DFT results

* (010)-oriented monoclinic K₂HgTe₂ surface (C2/m), 7.0-Å-thick slab: DFT-r2SCAN ionization energy 4.99 eV
* Pb4SnS5 (R-3m), (11-20) surface, 4.2 Å film: DFT-PBEsol ionization energy 4.68 eV
* (110)-oriented orthorhombic Li₃NbO₄ surface (Pmn2₁), 8.5-Å-thick slab: r2SCAN+D3(BJ)-ATM ionization energy 6.66 eV
* monoclinic RhBr₃ (C2/m), 2D slab, 2 ML: DFT-r2SCAN ionization energy 6.33 eV
* GaAl3P3As (P3m1), (11-20) surface, 3.9 Å film: HISS ionization energy 6.63 eV
* rhombohedral ZrSe₂ (R-3m), 2D slab, 3 ML: DFT (LDA) ionization energy 5.79 eV [experiment: ZrSe2 (P-3m1): ionisation energy = 6.12 eV (single crystal, (001) face, photoemission)]
* AuPS2, neutral S-on-P antisite in a sheet, 32-atom cell: N12-SX ionization energy 5.77 eV
* (001)-oriented tetragonal ordered Ge₀.₆Si₀.₄ surface (I4₁/amd), H-terminated 20.9 Å slab: DFT-PBEsol ionization energy 4.52 eV